{"compound": "hexagonal Nb4GeC2Sb", "space_group": "#187", "method": "PET-OMAD-S (machine-learned potential)", "remark": "without LO-TO splitting", "highest zone-center phonon frequency [cm⁻¹]": 607}
{"compound": "cubic IrMoZrHf(110) surface", "space_group": "#216", "system": "11.5 Å thick film", "method": "DFT-LDA", "work function [eV]": 4.51}
{"compound": "tetragonal RhLa8Ge5", "space_group": "#82", "system": "neutral Rh on the La site (9-fold site), periodic cell with 28 atoms", "method": "r2SCAN+SOC", "density of states within about 0.4 eV of the Fermi level [states/eV per atom]": 0.561}
{"compound": "rhombohedral PtLi8O6", "space_group": "#148", "system": "N-on-O substitution, x_N = 4.17%", "method": "HSE06 hybrid DFT", "lattice constant a [Å]": 5.390, "lattice constant c [Å]": 14.92, "mean distance from the doped site to its 7 nearest neighbours [Å]": 2.078, "change in volume per atom [%]": 0.536}
{"compound": "hexagonal OsScGe(10-10) surface", "space_group": "#189", "system": "6.0 Å thick film", "method": "mBEEF", "calculated band gap [eV]": 0.00}
{"compound": "tetragonal Ga2In3P5", "space_group": "#119", "method": "v2-sregTM", "hole mass (harmonic mean over directions) [m_e]": 0.199}
{"compound": "chalcopyrite cadmium silicon diphosphide", "system": "Ti-on-Cd substitution, sublattice concentration 1/10", "method": "PBEsol+DMFT", "largest lasting moment of a d shell in the paramagnet [μB]": 1.835, "largest instantaneous moment of a d shell [μB]": 2.125}
{"compound": "monoclinic GeSiN2O", "space_group": "#7", "system": "P-on-N substitution (site 1 of 4), sublattice concentration 1/16", "method": "PET-OMat-S (machine-learned potential)", "substitution energy [eV]": 3.27}
{"compound": "Pt3TeSSe4", "space_group": "P3", "system": "neutral Pt-on-Se antisite (site 2 of 2), 27-atom cell, from the pure elements", "method": "rMS-RPBEl", "remark": "doubtful: it includes the strain energy of another functional's geometry", "formation energy [eV]": 0.83}
{"compound": "tetragonal Al4ZnCu3La2", "space_group": "#115", "system": "neutral vacant Al site (site 3 of 3), periodic cell with 30 atoms", "method": "DFT (PBEsol)", "density of states within about 0.4 eV of the Fermi level [states/eV per atom]": 0.653}
{"compound": "Sr4Ga2SiGeN2", "space_group": "Pm", "method": "SOGGA11", "volume [Å³ per atom]": 24.6}
{"compound": "chalcopyrite zinc tin diarsenide", "system": "Sc-on-Zn substitution, x_Sc = 10%", "measured": "undoped ZnSnAs2 (I-42d): band gap 0.7 eV (polycrystal, thermal gap from Arrhenius slope of high-temperature conductivity)", "method": "r2SCAN meta-GGA", "calculated widest gap near the Fermi level [eV]": 0.473, "calculated gap between filled and empty levels [eV]": 0.000}
{"compound": "orthorhombic scandium sesquiselenide (Sc2Se3)", "space_group": "#70", "system": "(010) slab, 5.4 Å thick film", "method": "r2SCAN meta-GGA", "surface energy [J/m²]": 0.46}
{"compound": "tetragonal Ga2Pd3Mn(110) surface", "space_group": "#123", "system": "6.6 Å thick film", "method": "r2SCAN meta-GGA", "surface energy [J/m²]": 1.00}
{"compound": "orthorhombic VTi7Si8", "space_group": "#47", "system": "Ta-on-Ti substitution (site 5 of 5), sublattice concentration 1/14", "method": "DFT (PBEsol)", "substitution energy [eV]": 0.69}
{"compound": "monoclinic GaIn2TeSe2", "space_group": "#8", "system": "2D sheet, layer count 2", "method": "r2SCAN+D3(BJ)", "cleavage energy [J/m²]": 0.28}
{"compound": "hexagonal Ga2RuY6", "space_group": "#189", "method": "SevenNet-l3i5 (machine-learned potential)", "shear modulus (Hill average) [GPa]": 13.38, "Young's modulus (Hill average) [GPa]": 37.52, "elastic constant C11 [GPa]": 78.07, "elastic constant C12 [GPa]": 51.24, "elastic constant C13 [GPa]": 59.36, "elastic constant C33 [GPa]": 80.23}
{"compound": "tetragonal La8SiSb5", "space_group": "#82", "system": "neutral N interstitial, periodic cell with 28 atoms", "method": "r2SCAN+SOC", "density of states within about 0.4 eV of the Fermi level [states/eV per atom]": 0.765}
{"compound": "orthorhombic PdSrSi3", "space_group": "#42", "method": "MS-PBEl", "calculated band gap [eV]": 0.00}
{"compound": "CoCdOS", "system": "(100) slab, ~11 Å thick, indexed on the ordered crystal's axes", "method": "HSE06 hybrid DFT", "work function [eV]": 4.40}
{"compound": "hexagonal SnZnNb4C2", "space_group": "#187", "system": "neutral vacant C site, periodic cell with 32 atoms", "method": "r2SCAN meta-GGA", "mean outward shift of the defect site's first shell of neighbours [Å]": -0.024, "largest shift of a host atom [Å]": 0.064}
{"compound": "Ti3Se4", "space_group": "C2/m", "system": "(110) surface, 16.6 Å film", "method": "optB88-vdW", "density of states within about 0.2 eV of the Fermi level [states/eV per atom]": 0.839}
{"compound": "orthorhombic barium lead oxide (BaPbO3)", "space_group": "#74", "system": "neutral Cu interstitial, 30-atom host supercell, chemical potentials taken from the elemental phases", "method": "r2SCAN+SOC", "remark": "doubtful: it includes the strain energy of another functional's geometry", "formation energy [eV]": 1.70}
{"compound": "trigonal Al3NiCo2(11-20) surface", "space_group": "#156", "system": "5.4 Å thick film", "method": "DFT (PBEsol)", "mean distance to the nearest neighbour [Å]": 2.336, "distance between the film's outermost nuclei [Å]": 4.389, "shortest distance between two atoms [Å]": 2.274}
{"compound": "Cd2Si2P3As", "space_group": "C2", "method": "WC", "remark": "doubtful: it includes the strain energy of another functional's geometry", "formation energy [eV per atom]": -0.18}
{"compound": "hexagonal Sn2Al3RuY3(10-10) surface", "space_group": "#189", "system": "18.6 Å thick film", "method": "HSE06 hybrid DFT", "remark": "doubtful: it includes the strain energy of another functional's geometry", "surface energy [J/m²]": 1.18}
{"compound": "orthorhombic Au2RbPSe4(010) surface", "space_group": "#23", "system": "16.0 Å thick film", "method": "r2SCAN+SOC", "remark": "doubtful: it includes the strain energy of another functional's geometry", "surface energy [J/m²]": 0.11}
{"compound": "tetragonal CoK5SeO2", "space_group": "#123", "system": "neutral vacant Se site, 36-atom host supercell, chemical potentials taken from the elemental phases", "method": "HSE06 hybrid DFT", "remark": "doubtful: it includes the strain energy of another functional's geometry", "formation energy [eV]": 4.42}
{"compound": "tetragonal Sr2Cs2PAs", "space_group": "#99", "system": "neutral P on the As site, periodic cell with 24 atoms", "method": "r2SCAN meta-GGA", "mean outward shift of the defect site's first shell of neighbours [Å]": -0.029, "largest shift of a host atom [Å]": 0.092}
{"compound": "orthorhombic Ag2GeSbS4(110) surface", "space_group": "#31", "system": "10.3 Å thick film", "method": "HISS", "calculated band gap [eV]": 2.41}
{"compound": "LuH2O2Cl", "space_group": "P21/m", "system": "(010) surface, 5.2 Å film", "method": "optB88-vdW", "electron affinity [eV]": 3.11}
{"compound": "Ir2PtCuAl8", "space_group": "P422", "system": "neutral Ir vacancy (next to 8 Al and 2 Cu), 24-atom cell", "method": "TASK", "density of states within about 0.4 eV of the Fermi level [states/eV per atom]": 0.340}